Calculated properties

orthorhombic Ga3AlP2As2 [Amm2, orthorhombic]; RS-DDH; calculated largest energy gap near the Fermi level: 1.845 eV; calculated HOMO-LUMO energy gap ΔEHL: 1.845 eV
FrTl2F7 [Cmmm], neutral F interstitial, 30-atom cell; hybrid DFT (HSE06) (remark: doubtful); calculated largest energy gap near the Fermi level: 2.271 eV
kesterite CZTSe [I-4, tetragonal], iridium replacing tin, 12.5% Ir doping; hybrid DFT (HSE06) (remark: doubtful: the cells may be in different spin or electronic states, so their differences needn't come from the stated change); calculated largest energy gap near the Fermi level: 0.858 eV; vs experimental value: undoped Cu2ZnSnSe4 (I-4): band gap = 1.0 eV
CdI2-type nickel dioxide; LDA (VWN)+U; calculated largest energy gap near the Fermi level: 1.320 eV; calculated HOMO-LUMO energy gap ΔEHL: 1.320 eV
alpha′-aluminum hydride, neutral hydrogen monovacancy (site 2 of 4), supercell size: 72 atoms; hybrid DFT (HSE06); calculated largest energy gap near the Fermi level: 1.723 eV; calculated HOMO-LUMO energy gap ΔEHL: 1.579 eV; net spin magnetic moment per cell: 1 μ_B; largest single-site spin moment (m_max): 0.035 μ_B; vs experimental value: undoped AlH3 (R-3c): optical gap = 3.72 eV (powder, UV-vis diffuse reflectance absorption edge)
tetragonal Sr8AuAs5 [I-4, tetragonal], lanthanum replacing strontium (site 2 of 2), 1/16 substitution; r²SCAN0 (remark: doubtful); calculated largest energy gap near the Fermi level: 1.048 eV
K2H2AlOF5 [Cmcm], Co substituting for Al, 1 in 4; DD-PBE0; calculated largest energy gap near the Fermi level: 9.025 eV; calculated HOMO-LUMO energy gap ΔEHL: 9.025 eV; net spin magnetic moment per cell: 4 μ_B; largest single-site spin moment (m_max): 3.466 μ_B
monoclinic Fr2Se3 [Cc, monoclinic], neutral oxygen interstitial defect, supercell size: 30 atoms; hybrid DFT (HSE06); calculated largest energy gap near the Fermi level: 1.766 eV; calculated HOMO-LUMO energy gap ΔEHL: 1.766 eV
orthorhombic MgY2O4 [Imma, orthorhombic], strontium replacing yttrium (6-fold site), 1/8 substitution; AM05 (remark: doubtful: the moment doesn't fit the electron count, so bands are partly filled on this k-mesh); calculated largest energy gap near the Fermi level: 3.525 eV; calculated HOMO-LUMO energy gap ΔEHL: 0.000 eV
monoclinic PbSn4Se5 [C2/m, monoclinic], neutral hydrogen interstitial defect, supercell size: 30 atoms; hybrid DFT (HSE06); calculated largest energy gap near the Fermi level: 0.232 eV; calculated HOMO-LUMO energy gap ΔEHL: 0.000 eV
BaMgAg2V2O8 [P-3], W substituting for V, 1 in 6; hybrid DFT (HSE06) (remark: doubtful: a missing or small moment may come from starting with too little spin, or none); calculated largest energy gap near the Fermi level: 3.806 eV; calculated HOMO-LUMO energy gap ΔEHL: 0.000 eV
antifluorite Rb2O [Fm-3m]; MS1; calculated largest energy gap near the Fermi level: 1.940 eV; calculated HOMO-LUMO energy gap ΔEHL: 1.940 eV
zircon-type bismuth vanadate; M08-HX; calculated largest energy gap near the Fermi level: 7.033 eV; calculated HOMO-LUMO energy gap ΔEHL: 7.033 eV
rhombohedral Sc4In3AlN8 [R3m, rhombohedral]; DFT (LDA); calculated largest energy gap near the Fermi level: 0.951 eV; calculated HOMO-LUMO energy gap ΔEHL: 0.951 eV
orthorhombic Pb6Se5Te [Pmmm, orthorhombic], neutral lead monovacancy (site 4 of 4), supercell size: 24 atoms; DFT (r2SCAN); calculated largest energy gap near the Fermi level: 0.659 eV; calculated HOMO-LUMO energy gap ΔEHL: 0.000 eV
tetragonal Zn4SSe2Te [I-4, tetragonal]; HSE12; calculated largest energy gap near the Fermi level: 2.671 eV; calculated HOMO-LUMO energy gap ΔEHL: 2.671 eV
orthorhombic CaYCuSTe2 [Cmcm, orthorhombic], strontium replacing calcium, 1/6 substitution; DFT (r2SCAN); calculated largest energy gap near the Fermi level: 0.828 eV; calculated HOMO-LUMO energy gap ΔEHL: 0.828 eV
rhombohedral BaTa2As2O11 [R-3m, rhombohedral], germanium replacing arsenic, 12.5% Ge doping; hybrid DFT (HSE06); calculated largest energy gap near the Fermi level: 3.772 eV; calculated HOMO-LUMO energy gap ΔEHL: 0.000 eV; net spin magnetic moment per cell: 1 μ_B
tetragonal CuAlTe2 (copper aluminum ditelluride) [I-42d, tetragonal], tungsten replacing copper, 1/8 substitution; hybrid DFT (HSE06) (remark: doubtful); calculated largest energy gap near the Fermi level: 0.619 eV; calculated HOMO-LUMO energy gap ΔEHL: 0.619 eV; vs experimental value: undoped CuAlTe2 (I-42d): band gap = 2.06 eV (approximate)
hexagonal BaNiO3 (barium nickelate) [P63mc, hexagonal], beryllium replacing oxygen, 4.17% Be doping; DFT (r2SCAN) (remark: doubtful: the cell isn't fully relaxed); calculated largest energy gap near the Fermi level: 0.728 eV; calculated HOMO-LUMO energy gap ΔEHL: 0.728 eV
rhombohedral TlSbO3 [R-3, rhombohedral]; HISS; calculated largest energy gap near the Fermi level: 3.950 eV; calculated HOMO-LUMO energy gap ΔEHL: 3.950 eV
zinc-blende CdSe [F-43m], Sn substituting for Cd, 1 in 16; HSE03; calculated largest energy gap near the Fermi level: 0.860 eV; calculated HOMO-LUMO energy gap ΔEHL: 0.860 eV; vs experimental value: undoped CdSe (zincblende, F-43m): band gap = 1.7 eV (300 K)
trigonal LiRhSe2 [P-3m1, trigonal], neutral argon interstitial defect, supercell size: 36 atoms; DFT (PBEsol); calculated largest energy gap near the Fermi level: 0.317 eV; calculated HOMO-LUMO energy gap ΔEHL: 0.317 eV
monoclinic Cd2SeTe [Pm, monoclinic], neutral tellurium monovacancy (site 1 of 3), supercell size: 24 atoms; DFT (r2SCAN); calculated largest energy gap near the Fermi level: 1.156 eV; calculated HOMO-LUMO energy gap ΔEHL: 1.156 eV